First-principles data

TiSe$_{2}$O$_{6}$ [#14]
functional: DFT (LDA)
computed E$_{g}$^dir: 2.470 eV

NiAs-type PtBi
functional: DFT-r2SCAN
volume: 23.0 Å^3/atom
expt.: volume 22.13 Å³/atom (diffraction)